Calculated properties

In substituting for Cd (site 1 of 3) in Mg2Cd3ZnS6 (P3m1) (1 in 12) was studied in r2SCAN, where its unit cell dimension a equals 4.056 Å, its lattice constant c equals 19.94 Å, its average bond length at the dopant site (4 nearest neighbors) equals 2.603 Å and its volume change per atom equals 0.740 %. Pt$_{3}$Ag intermetallic (R-3m) was studied in r2SCAN, where its unit cell dimension a equals 5.612 Å, its lattice constant c equals 6.887 Å, its theoretical density equals 18.38 g/cc, its average nearest-neighbor distance equals 2.806 Å and its mean nearest-neighbour (NN) distance of silver for a coordination number of 12 equals 2.808 Å. Within PBEsol, Co$_{2}$FeSi (cobalt iron silicide) (P4/mmm) is found to have a unit cell dimension a of 3.884 Å and a lattice constant c of 2.839 Å. In$_{\mathrm{Al}}$ in NaMg$_{2}$AlS$_{4}$ (sodium magnesium aluminum sulfide) (I-42m) (substitution level 1/8) was studied in HSE06, where its unit cell dimension a equals 5.963 Å, its lattice constant c equals 10.34 Å, its average bond length at the dopant site (4 nearest neighbors) equals 2.448 Å and its volume change per atom equals 0.990 %. Within r2SCAN, MgHg$_{2}$S$_{3}$ (magnesium mercury sulfide) (Cm) is found to have a unit cell dimension a of 7.155 Å, a cell parameter along the b axis of 12.39 Å, a lattice constant c of 7.135 Å, a theoretical density of 5.811 g/cc, an average nearest-neighbor distance of 2.499 Å and an angle between the a and c axes of the conventional cell of 109.5 °. ordered Cd$_{0.6}$Hg$_{0.4}$S$_{0.2}$Te$_{0.8}$ (R3m) was studied in HSE06, where its unit cell dimension a equals 4.550 Å, its lattice constant c equals 55.71 Å, its theoretical density equals 6.389 g/cc, its average nearest-neighbor distance equals 2.754 Å and its minimum distance between any two atoms equals 2.573 Å. F$_{\mathrm{O}}$ in Ba$_{2}$SrRuO$_{6}$ (barium strontium ruthenium oxide) (R-3) (substitution level 1/18) was studied in PBEsol (remark: not the ground state), where its unit cell dimension a equals 6.011 Å, its lattice constant c equals 14.59 Å, its mean dopant–nearest-neighbour distance equals 2.185 Å and its volume change per atom equals 0.771 %. Within PBEsol, Y$_{2}$RuFe$_{3}$ intermetallic (P6$_{3}$/mmc) is found to have a unit cell dimension a of 5.034 Å, a lattice constant c of 8.548 Å, a theoretical density of 7.902 g/cc, an average nearest-neighbor distance of 2.661 Å and a minimum distance between any two atoms of 2.486 Å. Within r2SCAN, Li$_{\mathrm{Mg}}$ (site 1 of 3) in ordered Mg$_{0.375}$Cd$_{0.125}$Zn$_{0.5}$S (P3m1) (substitution level 1/9) is found to have a unit cell dimension a of 3.902 Å, a lattice constant c of 25.83 Å, an average bond length at the dopant site (4 nearest neighbors) of 2.408 Å and a volume change per atom of -0.555 %. Within HSE06, Cs$_{2}$K$_{2}$HgSb$_{2}$ (cesium potassium mercury antimonide) (R-3m) is found to have a unit cell dimension a of 6.227 Å, a lattice constant c of 32.01 Å, a theoretical density of 3.653 g/cc, an average nearest-neighbor distance of 3.314 Å and a minimum distance between any two atoms of 2.663 Å. Within r2SCAN, Sb$_{\mathrm{Sn}}$ in ordered Sr$_{0.5}$Ca$_{0.5}$Pd$_{2}$Sn (P-6m2) (substitution level 1/8) is found to have a unit cell dimension a of 4.591 Å, a lattice constant c of 9.884 Å, an average bond length at the dopant site (6 nearest neighbors) of 2.716 Å and a volume change per atom of 0.858 %. Ga$_{4}$Al$_{2}$AsSb$_{5}$ (C2) was studied in HSE06, where its unit cell dimension a equals 13.57 Å, its cell parameter along the b axis equals 6.064 Å, its lattice constant c equals 8.595 Å, its theoretical density equals 5.032 g/cc, its average nearest-neighbor distance equals 2.580 Å and its angle between the a and c axes of the conventional cell equals 108.5 °. La$_{\mathrm{Sr}}$ (12-fold site) in Sr$_{3}$Pt$_{4}$Ge$_{2}$ (strontium platinum germanide) (C2/m) (substitution level 1/9) was studied in r2SCAN, where its unit cell dimension a equals 11.46 Å, its cell parameter along the b axis equals 4.309 Å, its lattice constant c equals 9.196 Å, its average bond length at the dopant site (12 nearest neighbors) equals 3.355 Å and its volume change per atom equals -0.580 %. Within r2SCAN, VRuCoGa intermetallic (P4mm) is found to have a unit cell dimension a of 2.973 Å and a lattice constant c of 5.738 Å. Within r2SCAN, Se substituting for Te (site 2 of 4) in Hg2ZnSTe2 (Cm) (1 in 12) is found to have a unit cell dimension a of 14.55 Å, a cell parameter along the b axis of 4.347 Å, a lattice constant c of 12.40 Å, an average bond length at the dopant site (4 nearest neighbors) of 2.635 Å and a volume change per atom of -1.199 %. Ti$_{\mathrm{Mn}}$ in MgMn$_{2}$O$_{4}$ (magnesium manganese oxide) (Fddd) (substitution level 1/8) was studied in r2SCAN, where its unit cell dimension a equals 8.117 Å, its cell parameter along the b axis equals 8.238 Å, its lattice constant c equals 9.128 Å, its average bond length at the dopant site (4 nearest neighbors) equals 1.962 Å and its volume change per atom equals 0.428 %. Cu substituting for Au in MnPd9Au2 (P4/mmm) (1 in 4) was studied in r2SCAN, where its unit cell dimension a equals 3.912 Å, its lattice constant c equals 11.84 Å, its average bond length at the dopant site (12 nearest neighbors) equals 2.754 Å and its volume change per atom equals -1.452 %. Bi substituting for Sn in A15 Nb3Sn (Pm-3n) (1 in 8) was studied in r2SCAN, where its unit cell dimension a equals 5.309 Å, its average bond length at the dopant site (12 nearest neighbors) equals 2.998 Å and its volume change per atom equals 0.400 %. In$_{\mathrm{Mn}}$ in BaSrMnO$_{4}$ (barium strontium manganese oxide) (I4mm) (substitution level 1/4) was studied in r2SCAN, where its unit cell dimension a equals 3.950 Å, its lattice constant c equals 12.90 Å, its average bond length at the dopant site (6 nearest neighbors) equals 2.123 Å and its volume change per atom equals 4.804 %. Within r2SCAN+D3(BJ), C$_{\mathrm{O}}$ (2-fold site) in CuSiO$_{3}$ (Pmma) (substitution level 1/24) (remark: not the ground state) is found to have a unit cell dimension a of 8.356 Å, a cell parameter along the b axis of 2.852 Å, a lattice constant c of 4.630 Å, an average bond length at the dopant site (2 nearest neighbors) of 1.838 Å and a volume change per atom of -1.842 %. Within r2SCAN, ScZn$_{2}$ intermetallic (P6$_{3}$/mmc) is found to have a unit cell dimension a of 5.218 Å and a lattice constant c of 8.408 Å. Measurements on ScZn2 (P63/mmc) find a = 5.251, c = 8.477 Å (single crystal, single-crystal diffraction). NaRuBi2O6 (R3) was studied in r2SCAN, where its unit cell dimension a equals 5.676 Å and its lattice constant c equals 14.54 Å. Mn$_{\mathrm{Co}}$ in CoAl$_{5}$ intermetallic (I4/mcm) (substitution level 1/4) was studied in PBEsol, where its unit cell dimension a equals 6.207 Å, its lattice constant c equals 9.577 Å, its average bond length at the dopant site (10 nearest neighbors) equals 2.517 Å and its volume change per atom equals 0.847 %. Within r2SCAN, In$_{2}$Ga$_{2}$N$_{3}$As (R3m) is found to have a unit cell dimension a of 3.557 Å and a lattice constant c of 35.22 Å. Ga$_{\mathrm{Pt}}$ (next to 4 Pd and 8 Pt) in MoPt$_{6}$Pd intermetallic (P4/mmm) (substitution level 1/24) was studied in r2SCAN, where its unit cell dimension a equals 3.926 Å, its lattice constant c equals 7.859 Å, its average bond length at the dopant site (12 nearest neighbors) equals 2.779 Å and its volume change per atom equals -0.199 %. Mn$_{2}$CoPtNi$_{2}$Al$_{2}$ (P-4m2) was studied in PBEsol, where its unit cell dimension a equals 3.847 Å and its lattice constant c equals 6.583 Å. Within r2SCAN, Hf3Mn2Ir (P4/mmm) is found to have a unit cell dimension a of 3.182 Å and a lattice constant c of 9.580 Å. A (11-20)-oriented slab of ScTlGeCl$_{6}$ (approximately 10 Å thick, indexed in the unit cell of the ordered structure) was studied in PBEsol, where its unit cell dimension a equals 6.798 Å, its cell parameter along the b axis equals 11.57 Å, its average nearest-neighbor distance equals 2.486 Å and its thickness between the outermost atoms equals 9.629 Å. Ge$_{\mathrm{P}}$ in Li$_{5}$PS (P4/mmm) (substitution level 1/8) was studied in r2SCAN, where its unit cell dimension a equals 4.059 Å, its lattice constant c equals 6.078 Å, its average bond length at the dopant site (12 nearest neighbors) equals 2.724 Å and its volume change per atom equals 1.233 %. Within r2SCAN, In substituting for Ga in MnRh2Ga (P4/mmm) (1 in 8) is found to have a unit cell dimension a of 4.269 Å, a lattice constant c of 3.049 Å, an average bond length at the dopant site (8 nearest neighbors) of 2.689 Å and a volume change per atom of 1.499 %. A (10-11)-oriented slab of Co$_{5}$Te$_{6}$ (cobalt telluride) (thickness t ≈ 11 Å) was studied in PBEsol, where its unit cell dimension a equals 6.465 Å, its cell parameter along the b axis equals 6.465 Å, its average nearest-neighbor distance equals 2.452 Å and its thickness between the outermost atoms equals 9.609 Å. Within r2SCAN, La$_{4}$MnOS$_{6}$ (P6$_{3}$mc) (remark: not the ground state) is found to have a unit cell dimension a of 9.516 Å and a lattice constant c of 6.857 Å. Measurements on it find a = 9.477, c = 6.825 Å (diffraction).